Calculated properties

Within DFT-LDA, a two-dimensional crystal of Mn2AsPS6 (isotropic in-plane strain of +1.5%) is found to have an electron affinity of 5.36 eV. Within DFT (PBEsol), cubic perovskite SrCoO3 (ε_biax = -2% in the (001) plane) is found to have a ρ_calc of 6.088 g cm⁻³, a mean NN distance of 2.021 angstrom, a min. O–1NN distance of 1.851 angstrom, a longest O–X distance (X = first-shell neighbor) of 1.937 angstrom and an out-of-plane strain normal to (001) of 2.590 %. As measured, unstrained SrCoO3 (perovskite, Pm-3m) has a density of 5.605 g/cm³ (from unit-cell volume). Within DFT (PBEsol), tetragonal Ca4In2Mn2O11 (P4/mmm, no. 123) (remark: not the ground state) is found to have a calculated E_gap of 0.00 eV. Sn2STe (P4/mmm) was studied in DFT (PBE), where its lowest optical phonon frequency at Γ (imaginary shown as negative) equals -112.8 1/cm. Within GW (G0W0 from PBE), orthorhombic HfSiO4 (Cmmm, no. 65) is found to have a calculated E_gap of 3.77 eV. In experiments on HfSiO4 (amorphous), the band gap is 6.0 eV. Within DFT-LDA, cubic NbMn2Al (Fm-3m, no. 225) (+1% (001) biaxial strain, out-of-plane dimension fixed) is found to have a near-Fermi-level density of states (DOS, window half-width ≈ 0.2 eV) of 0.854 states/eV per atom, a mean carrier speed at the Fermi energy of 2.185 10⁵ m/s, a degree of spin polarisation around EF of -86.98 % and a largest on-site spin moment of 1.111 μB. Within revPBE, orthorhombic KYPt2Sb2 (Pmm2, no. 25) is found to have a calculated E_gap of 0.00 eV. Within PET-OMat-S (machine-learned potential), Al4Cr3C6 (R-3m) is found to have an incompressibility of 179 GPa. trigonal CoAg2Cu5 (P3m1, no. 156) was studied in WC, where its net magnetization equals 0.20 μB/atom. alpha-Sn was studied in LAK, where its volume equals 38.1 Å³ per atom. Experimentally, Sn (Fd-3m) has a volume of 34.19 Å³/atom (diffraction). trigonal BaGeCO (P3m1, no. 156) (in the PbGeCO lattice) was studied in DFT (PBEsol), where its near-Fermi-level density of states (DOS, window half-width ≈ 0.2 eV) equals 0.998 states/eV per atom and its mean carrier speed at the Fermi energy equals 2.215 10⁵ m/s. Within PET-OMat-S (machine-learned potential), BaTeF6 (Fdd2) (-1% uniaxial strain along [010]) is found to have a strain energy of 0.260 meV atom⁻¹ and a σ_uniaxial (tensile > 0) of -0.501 GPa. tetragonal SnMgO2 (P4/nmm, no. 129) was studied in rev-vdW-DF2, where its volume equals 17.4 Å³ per atom. Within DFT (PBE), hexagonal Pb3Si (P6_3mc, no. 186) is found to have a ρ_calc of 7.271 g cm⁻³, a mean NN distance of 2.791 angstrom, a lattice constant a of 4.631 angstrom, a lattice constant c of 15.98 angstrom and a mean distance d_avg of the 4 nearest atoms from the Pb site of 2.943 angstrom. Within r2SCAN meta-GGA, tetragonal Fe3Ni3Cd2C2 (P4mm, no. 99) is found to have a near-Fermi-level density of states (DOS, window half-width ≈ 0.2 eV) of 0.720 states/eV per atom, a degree of spin polarisation around EF of -49.62 % and a largest on-site spin moment of 2.560 μB. Within GW (G0W0 from PBE), tetragonal BaTiO3 (P4mm, no. 99) (8 GPa) is found to have a calculated E_gap of 3.23 eV. Measurements on BaTiO3 (P4mm) at ambient pressure find a band gap of 3.4 eV (bulk). Within DFT (PBE), tetragonal Li2Au (I4/mcm, no. 140) is found to have a near-Fermi-level density of states (DOS, window half-width ≈ 0.2 eV) of 0.293 states/eV per atom. orthorhombic InGaP2 (Aem2, no. 39) was studied in MS2 (remark: doubtful: it includes the strain energy of another functional's geometry), where its energy per atom referenced to the Pmn21 atomic arrangement equals -3.093 meV atom⁻¹. Within DFT (PBE), clausthalite (PbSe) is found to have an incompressibility of 47 GPa. In the lab, it shows a bulk modulus of 54 GPa (cubic, from elastic constants). Within HSEsol, rhombohedral La2ScAlO6 (R-3, no. 148) (ε_biax = +0.8% in the (0001) plane) is found to have a calculated minimum direct energy gap of 6.174 eV. Within DFT (PBE), shandite-type Co3Sn2S2 (AFM, alternating (0001) planes) is found to have a volume of 15.8 Å³ per atom. As measured, Co3Sn2S2 (R-3m) has a volume of 15.54 Å³/atom (diffraction). monoclinic In2GaSb3 (Cm, no. 8) was studied in DFT (PBE), where its volume equals 34.3 Å³ per atom. rhombohedral Zn2SeTe (R3m, no. 160) was studied in Stillinger-Weber (force field), where its incompressibility equals 78 GPa. Within DFT (PBEsol), Cs2LiLaI6 (Fm-3m) is found to have a volume of 43.3 Å³ per atom.